Computed values

Calculations on Sr2MnNiO6 (P4/mmm) with PBEsol (remark: doubtful) yield a net spin moment of 0.24 μB/atom. With WC, we obtain for NiAgPt<sub>2</sub> (No. 166) (at the lattice parameters of NiAgCu<sub>2</sub>) a net spin moment of 0.24 μB/atom. With PBE, we obtain for Fe4Ti4Ge5Sn2 (Fmm2) a net spin moment of 0.20 μB/atom. With PBEsol, we obtain for LiCo<sub>3</sub>C (No. 221) (at the lattice parameters of ScCo<sub>3</sub>C) a net spin moment of 0.42 μB/atom. With PBEsol, we obtain for TiTaRuCo (No. 99) a net spin moment of 0.33 μB/atom. With PBEsol, we obtain for FePtNi (No. 156) (at the lattice parameters of FeCoNi) a net spin moment of 1.10 μB/atom. With PBEsol, we obtain for InPb<sub>2</sub>ReO<sub>6</sub> (No. 225) a net spin moment of 0.20 μB/atom. With PW91, we obtain for Sb<sub>2</sub>FeAlO<sub>6</sub> (No. 12) (remark: doubtful) a net spin moment of 0.38 μB/atom. Calculations on Sr<sub>4</sub>V<sub>3</sub>O<sub>10</sub> (No. 12) with PBE+U yield a net spin moment of 0.18 μB/atom. Calculations on KCoPbO4 (Pnma) with r2SCAN yield a net spin moment of 0.00 μB/atom. Calculations on Ca<sub>3</sub>Ni<sub>7</sub>Si<sub>4</sub> (No. 58) with PBE yield a net spin moment of 0.00 μB/atom. Calculations on Ni2Cu3Al (Pm) (+2.4% biaxial strain in the (001) plane, other dimensions held) with PBE yield a net spin moment of 0.10 μB/atom. In experiments on unstrained FeCl2 (R-3m), the saturation moment per atom is 1.467 μB (single crystal, in a saturating field, 4.2 K, saturation magnetisation above the metamagnetic transition). With PBE, we obtain for CdI2-type FeCl<sub>2</sub> (at the lattice parameters of FeBr<sub>2</sub>) a net spin moment of 1.33 μB/atom. In the lab, FeB (Pnma) shows a saturation moment per atom of 0.56 μB (extrapolated to 0 K). With revTPSS, we obtain for B27 FeB a net spin moment of 0.63 μB/atom. In the lab, FePt (P4/mmm) shows a saturation moment per atom of 1.7 μB (magnetization). With PBEsol, we obtain for FePt (Pm-3m) (remark: not the ground state) a net spin moment of 1.69 μB/atom. Calculations on a sheet of CrSBr (+2.4% uniaxial strain in its plane, at right angles to a shortest lattice vector) with MS2 yield a net spin moment of 1.00 μB/atom. Calculations on Pb2CuTeO6 (I4/m, tetragonal) with HSE06 yield a net spin moment of 0.10 μB/atom. Calculations on CoPdCu (No. 164) (+1.5% equibiaxial strain in (0001), other strain components zero) with PBE yield a net spin moment of 0.64 μB/atom. Calculations on WTi<sub>2</sub>VO<sub>8</sub> (No. 6) with PBEsol yield a net spin moment of 0.17 μB/atom. Experiment gives Fe (fcc, Fm-3m) a saturation moment per atom of 2.5 μB (film, metastable fcc, epitaxial, high-spin, lattice constant 3.65 A). With PBE+rVV10L, we obtain for fcc Fe (No. 225) a net spin moment of 1.01 μB/atom. Experimentally, Co (Fm-3m) has a saturation moment per atom of 1.7 μB (fcc, approximate value). Calculations on Co (No. 225) with r2SCAN yield a net spin moment of 1.80 μB/atom. With PBEsol, we obtain for FeCo<sub>7</sub> (No. 35) a net spin moment of 1.71 μB/atom. With PBE, we obtain for Lu<sub>5</sub>Fe<sub>15</sub>C<sub>4</sub> (No. 123) a net spin moment of 0.78 μB/atom. Calculations on NiMo (No. 187) (at the lattice parameters of NiFe) with PBEsol yield a net spin moment of 0.00 μB/atom.